First-principles data

Q: What does HSE12 give for magnesium nitride (Mg$_3$N$_2$) (P6$_3$/mmc, hexagonal)?
A: The calculated lowest direct band-gap energy E$_{dir}$ is 2.855 eV.
When Mg3N2 (anti-bixbyite, Ia-3) is measured, the band gap is 2.8 eV.

Q: What does PBEsol give for Ca$_2$AsI (P3m1, trigonal) (+3.38% shear deformation between [0001] and [1-100])?
A: The strain-induced change in total energy is -0.228 meV atom⁻¹ and the shear component of the stress tensor is -0.053 GPa.

Task: estimate the PET-OMat-S (machine-learned potential) result for NiAu2Cu5 (Pmmm).
Answer: G$_{Hill}$ 42.92 GPa, E$_{Hill}$ 117.3 GPa, Poisson's ratio from the Hill-averaged bulk and shear moduli 0.366, v$_L$ (polycrystal) 4.122 km s⁻¹, speed of sound (shear waves, polycrystal) 1.893 km s⁻¹ and Debye temperature (elastic) 267.7 K

Q: What does r²SCAN give for BeHg$_2$Te$_3$ (Cmc2$_1$, orthorhombic)?
A: The lattice constant a is 13.21 angstrom, the unit-cell edge length b is 7.645 angstrom, the unit-cell edge length c is 7.242 angstrom, the theoretical density is 7.203 g/cm^3 and the average nearest-neighbor distance is 2.578 angstrom.

Q: What does WC give for MoMnFeZn (F-43m, cubic)?
A: The net spin moment is 0.23 μB/atom.

Q: What does r²SCAN+D3(BJ) give for 1T-molybdenum disulphide (at p = 1 GPa)?
A: The lattice constant a is 3.207 angstrom, the unit-cell edge length c is 5.820 angstrom, the theoretical density is 5.126 g/cm^3, the average nearest-neighbor distance is 2.411 angstrom, the minimum distance from Mo to its nearest neighbors is 2.411 angstrom and the longest Mo–X distance (X = first-shell neighbor) is 2.411 angstrom.
Experimentally, MoS2 (P-3m1) at ambient pressure has a = 3.19, c = 5.945 Å (single crystal, 293 K, single-crystal X-ray diffraction). Experimentally, MoS2 (hexagonal, molybdenite, P63/mmc) at ambient pressure has a density of 5.06 g/cm³ (288 K).

Q: What does PBEsol give for Pt$_7$Ni (Fm-3m, cubic) (uniaxially strained by -2% along [111])?
A: The net spin moment is 0.22 μB/atom.

Task: estimate the r²SCAN result for CuAl$_8$ (I4/mmm, tetragonal).
Answer: D(E) averaged from about 0.2 eV below to about 0.2 eV above E$_F$ 0.305 states/eV per atom

Task: estimate the r²SCAN result for La$_3$ZrIr$_2$Rh$_2$ (P4mm, tetragonal).
Answer: calculated bandgap 0.00 eV

Q: What does PET-MAD-S 1.6 (machine-learned potential) give for ZnSiCl6 (R-3)?
A: The lowest optical-branch frequency at the BZ center (negative for an imaginary mode) is 49.95 cm⁻¹.

Q: What does r²SCAN give for Ni$_3$AgCu$_2$Sn$_2$ (R3m, rhombohedral)?
A: The formation energy per atom is 0.04 eV per atom.

Q: What does LAK give for MoNi$_5$ (P-62m, hexagonal) (remark: doubtful: it includes the strain energy of another functional's geometry)?
A: The formation energy per atom is 0.14 eV per atom.

Task: estimate the HSE06 result for TaCo$_3$Al$_2$ (P4/mmm, tetragonal).
Answer: calculated bandgap 0.00 eV

Q: What does PBEsol give for Na$_2$TlInBr$_4$ (P2/m, monoclinic) (P2/m ordering, 62% unlike pairs)?
A: The lattice constant a is 7.734 angstrom, the unit-cell edge length b is 4.466 angstrom, the unit-cell edge length c is 7.734 angstrom, the theoretical density is 4.516 g/cm^3 and the average nearest-neighbor distance is 3.149 angstrom.

Q: What does PBEsol give for Hf$_3$V$_3$GeSi$_2$ (P-62m, hexagonal)?
A: The D(E) averaged from about 0.2 eV below to about 0.2 eV above E$_F$ is 0.999 states/eV per atom, the spin polarization near the Fermi level is 48.46 %, the G$_{Hill}$ is 84.15 GPa, the E$_{Hill}$ is 216.7 GPa, the elastic constant C$_{11}$ is 272.1 GPa and the elastic constant C$_{12}$ is 111.2 GPa.

Q: What does r²SCAN give for ordered Sc$_{0.4}$In$_{0.4}$Al$_{0.2}$N (R3m, rhombohedral)?
A: The mean atomic volume is 11.3 Å3/atom.

Q: What does BLYP give for hexagonal zirconium monoxide ((0001) biaxial strain, ε = +0.5%)?
A: The D(E) averaged from about 0.2 eV below to about 0.2 eV above E$_F$ is 0.070 states/eV per atom, the strain-induced change in total energy is 0.680 meV atom⁻¹ and the average of the two in-plane principal stresses (tension taken as positive) is 1.437 GPa.

Task: estimate the MACE-MPA-0 (machine-learned potential) result for Y3Fe3Sn (Cmcm).
Answer: formation energy per atom -0.20 eV per atom

Q: What does SCAN give for CrFCl2 (Immm) (-1% biaxial strain in the (001) plane) (remark: doubtful)?
A: The electron effective mass m* is 1.26 m_e.

Task: estimate the r²SCAN+rVV10 result for TiMnSe$_4$ (C2/m, monoclinic).
Answer: D(E) averaged from about 0.2 eV below to about 0.2 eV above E$_F$ 0.273 states/eV per atom, spin polarization near the Fermi level 66.59 %, G$_{Hill}$ 19.51 GPa, E$_{Hill}$ 49.28 GPa, largest on-site spin moment 3.361 Bohr magnetons and Poisson's ratio from the Hill-averaged bulk and shear moduli 0.263

Q: What does PBEsol give for Mn$_4$FeAl$_2$O (P-3m1, trigonal)?
A: The net spin moment is 0.95 μB/atom.

Task: estimate the r²SCAN result for Ag$_2$TlFeS$_4$ (I-4, tetragonal) (at the lattice parameters of Ag$_2$TlInS$_4$).
Answer: average nearest-neighbor distance 2.430 angstrom and average of the 4 shortest interatomic distances from the Fe site 2.317 angstrom

Task: estimate the PBEsol result for CoRh$_2$Se$_4$ (C2/m, monoclinic).
Answer: minimum distance from Rh to its nearest neighbors 2.432 angstrom and longest Rh–X distance (X = first-shell neighbor) 2.739 angstrom

Q: What does LDA give for ordered In$_{0.75}$Ga$_{0.25}$P$_{0.25}$As$_{0.75}$ (P3m1, trigonal) ((0001) biaxial strain, ε = +1.5%)?
A: The strain-induced change in total energy is 4.471 meV atom⁻¹ and the average of the two in-plane principal stresses (tension taken as positive) is 2.005 GPa.